Simulation summary

DFT-PBEsol predicts that LaNiGa3 in I-4m2 has a volume per atom of 18 Å³ per atom. DFT-r2SCAN predicts that Al<sub>2</sub>Te<sub>4</sub>Zn in P-42m, no. 111 has a volume per atom of 31 Å³ per atom. OFR2 predicts that Mg2Zn3O5 in R3m has a volume per atom of 12 Å³ per atom. GAM predicts that Ag<sub>4</sub>AuNi in P4/mmm, no. 123 has a volume per atom of 18 Å³ per atom. MACE-MPA-0 (machine-learned potential) gives BaPtSi<sub>3</sub> in I4mm, no. 107 a volume per atom of 20 Å³ per atom. GAM predicts that stannite Cu<sub>2</sub>GeHgS<sub>4</sub> ((110) biaxial strain, ε = -0.5%) has a volume per atom of 21 Å³ per atom. In the lab, unstrained Cu2GeHgS4 (I-42m) shows a volume of 19.84 Å³/atom (diffraction). DFT (LDA) gives Cs<sub>5</sub>F<sub>2</sub>H<sub>3</sub> in C2/m, no. 12 ((001) biaxial strain, ε = -1.2%) a volume per atom of 26 Å³ per atom. MS-PBEl predicts that Ru ([1-100] axis strained uniaxially by +2%) has a volume per atom of 14 Å³ per atom. In the lab, unstrained Ru (P63/mmc) shows a volume of 13.57 Å³/atom (diffraction). PBEsol+D3(BJ) predicts that BaRaCaSeO6 in F-43m has a volume per atom of 14 Å³ per atom. DFT (LDA) predicts that Ta3CN2 in Amm2 has a volume per atom of 11 Å³ per atom. DFT-PBEsol predicts that ilmenite-type GeO<sub>3</sub>Zn in R-3, no. 148 has a volume per atom of 10 Å³ per atom. DFT-HSE06 gives Fe<sub>2</sub>Ti<sub>3</sub>Zn in P4/mmm, no. 123 (5 GPa) a volume per atom of 13 Å³ per atom.